Simulation summary

| Crystal | Space group | Case | Theory | Result | measured |
|---|---|---|---|---|---|
| cubic zinc monosulfide | - | -2.4% uniaxial strain along [110], other dimensions held | HSE06@PBE | calculated direct band gap 3.159 eV | unstrained ZnS (zinc blende, F-43m): band gap 3.7 eV |
| rock-salt lead monotelluride | - | - | PBE0@PBE | calculated energy band gap 1.51 eV | band gap 0.31 eV (rock salt, 300 K) |
| ZrVSi2 | Immm, #71 | - | DFT-PBEsol | calculated energy band gap 0.00 eV | - |
| A-lanthanum sesquioxide | - | - | DFT-r2SCAN | calculated energy band gap 4.24 eV | band gap 5.5 eV (optical edge) |
| caesium silver antimony bromide double perovskite | - | - | LAK | enthalpy of formation -1.41 eV atom⁻¹ | - |
| Hg3S2Se | I-4m2, #119 | on the lattice of Cd3S2Se | PET-MAD-S 1.6 (machine-learned potential) | bulk modulus B 60 GPa | - |
| CdHg3S3Te | Pmm2, #25 | - | DFT-PBEsol | volume per atom 22.1 Å³ per atom | - |
| indium mononitride (InN) | F-43m, #216 | +1% biaxial strain in the (111) plane | DFT-PBE | minimum optical phonon frequency ω_min at the Γ point (imaginary modes negative) 425.3 cm⁻¹ | - |
| face-centered cubic elemental lithium | - | - | PW91 | D(E) averaged from about 0.2 eV below to about 0.2 eV above EF 0.497 states/eV per atom; average vF 7.975 10⁵ m/s | - |
| Hf3Nb2O10 | I4/mmm, #139 | +2.4% biaxial strain in the (001) plane | DFT-PBEsol | mean in-plane stress σ∥ (positive = tensile) 13.85 GPa | - |
| rock-salt barium monoselenide | Fm-3m, #225 | - | DFT-PBEsol | lattice parameter a 6.550 Å; theoretical density 5.113 g/cm3; average nearest-neighbor distance 3.275 Å | a = 6.633 Å (cubic), density 5.02 g/cm³ (cubic, 298 K) |
| CoNiO4 | - | atomically thin sheet, +1% uniaxial strain along a shortest lattice vector | DFT-HSE06 | highest spin magnetic moment among all atomic sites 1.022 μB | - |